DFT results

MgZn2O3 (Pmm2)
functional: GGA-PBEsol
theoretical widest band gap in the vicinity of the Fermi level: 1.268 eV
theoretical E_LUMO − E_HOMO: 1.268 eV
lab value: MgZn2O3 (alloy, P63mc): band gap 3.99 eV (film, optical transmission)

ScZnInO4 (R3m), B substituting for Zn, 1 in 4
functional: HSE06 hybrid DFT
theoretical widest band gap in the vicinity of the Fermi level: 2.960 eV
theoretical E_LUMO − E_HOMO: 0.000 eV

TiSnS₄ (P-3m1), neutral tin monovacancy (VSn), 24-site supercell
functional: PBE+D3(BJ)
theoretical widest band gap in the vicinity of the Fermi level: 0.340 eV
theoretical E_LUMO − E_HOMO: 0.340 eV

B₂Al₃P₄As (R3m), neutral boron antisite on the aluminum site (BAl) (site 3 of 3), 40-site supercell
functional: HSE03
theoretical widest band gap in the vicinity of the Fermi level: 0.759 eV
theoretical E_LUMO − E_HOMO: 0.759 eV

Sc₄AlInN₆ (Cmmm), neutral aluminum antisite on the scandium site (AlSc) (site 1 of 2), 24-site supercell
functional: LAK
theoretical widest band gap in the vicinity of the Fermi level: 1.236 eV
theoretical E_LUMO − E_HOMO: 1.236 eV

aluminium nitride (Fm-3m)
functional: HSE06@PBE
theoretical widest band gap in the vicinity of the Fermi level: 5.981 eV
theoretical E_LUMO − E_HOMO: 5.981 eV
lab value: AlN (phase not stated): band gap 6.2 eV (298 K, second group's measurement, ±0.1 eV, optical absorption)

Sc₅GaN₆ (C2/m), tin dopant on a scandium site (SnSc) (site 1 of 3), on 1 of 10 sublattice sites
functional: GGA-PBEsol
theoretical widest band gap in the vicinity of the Fermi level: 0.645 eV
theoretical E_LUMO − E_HOMO: 0.000 eV

ordered Cd₀.₇₅Hg₀.₂₅S₀.₂₅Te₀.₅Se₀.₂₅ (Cm)
functional: HSE06@PBE
theoretical widest band gap in the vicinity of the Fermi level: 0.819 eV
theoretical E_LUMO − E_HOMO: 0.819 eV

SnS2 (Fd-3m)
functional: HSE06@PBE
theoretical widest band gap in the vicinity of the Fermi level: 2.021 eV
theoretical E_LUMO − E_HOMO: 2.021 eV
lab value: SnS2 (P-3m1): band gap 2.28 eV (single crystal, 300 K, indirect, XPS and IPES)

matlockite-type BaFCl (P4/nmm), sulfur dopant on a chlorine site (SCl), on 1 of 8 sublattice sites
functional: PBE+D3
theoretical widest band gap in the vicinity of the Fermi level: 3.805 eV
theoretical E_LUMO − E_HOMO: 0.592 eV

ZrO2 (Pca21)
functional: HSE06@PBE
theoretical widest band gap in the vicinity of the Fermi level: 5.919 eV
theoretical E_LUMO − E_HOMO: 5.919 eV
lab value: ZrO2 (phase not stated): band gap 5.6 eV (nominal reported gap)

MgO (Fm-3m)
functional: HSE06 hybrid DFT
theoretical widest band gap in the vicinity of the Fermi level: 6.482 eV
theoretical E_LUMO − E_HOMO: 6.482 eV
lab value: band gap 7.8 eV (rock-salt, approximate)

Ga₃Te₂Se, antimony dopant on a tellurium site (SbTe) (site 4 of 4) in a sheet, x_Sb = 12.5%
functional: GGA-PBEsol
theoretical widest band gap in the vicinity of the Fermi level: 1.344 eV
theoretical E_LUMO − E_HOMO: 0.000 eV

HgZnSSe (P3m1)
functional: PBE0
theoretical widest band gap in the vicinity of the Fermi level: 2.160 eV
theoretical E_LUMO − E_HOMO: 2.160 eV

MgZn₂Te₃ (P3m1), neutral zinc monovacancy (VZn) (site 4 of 4), 36-site supercell
functional: HSE03
remark: doubtful: the moment doesn't fit the electron count, so bands are partly filled on this k-mesh
theoretical widest band gap in the vicinity of the Fermi level: 1.623 eV
theoretical E_LUMO − E_HOMO: 0.000 eV
M_tot per cell: 0.986 μ_B
maximum spin magnetic moment on a single atom: 0.275 μ_B

Bi2O2Se (I4/mmm)
functional: SCAN
theoretical widest band gap in the vicinity of the Fermi level: 0.759 eV
theoretical E_LUMO − E_HOMO: 0.759 eV

Mg7ZnO8 (P2/m), P substituting for O (site 4 of 4), 1 in 16
functional: r2SCAN meta-GGA
theoretical widest band gap in the vicinity of the Fermi level: 2.174 eV
theoretical E_LUMO − E_HOMO: 0.000 eV

GeSiO4 (Pc), neutral H interstitial, 24-atom cell
functional: HSE06@PBE
theoretical widest band gap in the vicinity of the Fermi level: 3.176 eV
theoretical E_LUMO − E_HOMO: 1.725 eV
M_tot per cell: 1 μ_B
maximum spin magnetic moment on a single atom: 0.234 μ_B

CaZnO₂ (P3m1)
functional: r2SCAN meta-GGA
theoretical widest band gap in the vicinity of the Fermi level: 1.837 eV
theoretical E_LUMO − E_HOMO: 1.837 eV

Li₅TiP₃ (P-1), neutral titanium monovacancy (VTi), 36-site supercell
functional: HSE06 hybrid DFT
theoretical widest band gap in the vicinity of the Fermi level: 0.984 eV
theoretical E_LUMO − E_HOMO: 0.000 eV
M_tot per cell: 2 μ_B
maximum spin magnetic moment on a single atom: 0.516 μ_B

zincblende gallium mononitride, silicon dopant on a gallium site (SiGa), on 1 of 16 sublattice sites
functional: DFT-LDA
theoretical widest band gap in the vicinity of the Fermi level: 1.717 eV
theoretical E_LUMO − E_HOMO: 0.000 eV
lab value: undoped GaN (cubic, F-43m): band gap 3.3 eV

Sc₃In₄GaBAl₃N₁₂ (P3), neutral nitrogen monovacancy (VN) (site 1 of 8), 24-site supercell
functional: GGA-PBEsol
theoretical widest band gap in the vicinity of the Fermi level: 0.667 eV
theoretical E_LUMO − E_HOMO: 0.000 eV

HfSnSSe₃ (P3m1), neutral tin antisite on the selenium site (SnSe) (site 2 of 3), 24-site supercell
functional: HSE06 hybrid DFT
remark: doubtful: the moment doesn't fit the electron count, so bands are partly filled on this k-mesh
theoretical widest band gap in the vicinity of the Fermi level: 0.286 eV
theoretical E_LUMO − E_HOMO: 0.000 eV
M_tot per cell: 0.997 μ_B
maximum spin magnetic moment on a single atom: 0.119 μ_B

GeSi₅ (Cm), neutral oxygen at an interstitial site (Oᵢ), 36-site supercell
functional: HSE06@PBE
theoretical widest band gap in the vicinity of the Fermi level: 0.928 eV
theoretical E_LUMO − E_HOMO: 0.928 eV

ordered W₀.₅Mo₀.₅SSe (P3m1), phosphorus dopant on a selenium site (PSe) (site 1 of 4), on 1 of 16 sublattice sites
functional: optB88-vdW
remark: doubtful
theoretical widest band gap in the vicinity of the Fermi level: 0.509 eV
lab value: W0.5Mo0.5SSe (alloy, P63/mmc): optical gap 1.74 eV (nanostructure, UV-Vis absorbance)

BiSbSeTe₂, iodine dopant on a tellurium site (ITe) (site 2 of 4) in a sheet, on 1 of 8 sublattice sites
functional: GGA-PBEsol
theoretical widest band gap in the vicinity of the Fermi level: 0.477 eV
theoretical E_LUMO − E_HOMO: 0.000 eV

ordered Ga₀.₇₅Al₀.₂₅As (I-42m)
functional: GGA-PBEsol
theoretical widest band gap in the vicinity of the Fermi level: 0.746 eV
theoretical E_LUMO − E_HOMO: 0.746 eV
lab value: Ga0.75Al0.25As (alloy, F-43m): band gap 1.81 eV (film, 300 K, direct, reflectivity)

beta-trisilicon tetranitride, carbon dopant on a nitrogen site (CN) (site 1 of 2), on 1 of 24 sublattice sites
functional: HSE06@PBE
theoretical widest band gap in the vicinity of the Fermi level: 2.824 eV
theoretical E_LUMO − E_HOMO: 2.290 eV
M_tot per cell: 1 μ_B
maximum spin magnetic moment on a single atom: 0.225 μ_B
lab value: undoped Si3N4 (cubic spinel, Fd-3m): band gap 4.8 eV (powder, soft X-ray absorption and emission spectroscopy)

ordered Ga₀.₂₅Al₀.₇₅P₀.₅As₀.₅ (Pm)
functional: optB88-vdW
theoretical widest band gap in the vicinity of the Fermi level: 1.308 eV
theoretical E_LUMO − E_HOMO: 1.308 eV

ordered Sn₀.₇₅Ge₀.₂₅O₂ (P2)
functional: HSE06 hybrid DFT
theoretical widest band gap in the vicinity of the Fermi level: 3.024 eV
theoretical E_LUMO − E_HOMO: 3.024 eV

ordered Sc₀.₅In₀.₂₅Al₀.₂₅N (Cm), neutral aluminum antisite on the scandium site (AlSc) (site 1 of 2), 32-site supercell
functional: GGA-PBE
theoretical widest band gap in the vicinity of the Fermi level: 1.562 eV
theoretical E_LUMO − E_HOMO: 1.562 eV

tin(II) oxide (Pmn2₁), bismuth dopant on a tin site (BiSn), x_Bi = 6.25%
functional: PBE+D3(BJ)
theoretical widest band gap in the vicinity of the Fermi level: 1.143 eV
theoretical E_LUMO − E_HOMO: 0.000 eV
lab value: undoped SnO (P4/nmm): band gap 0.7 eV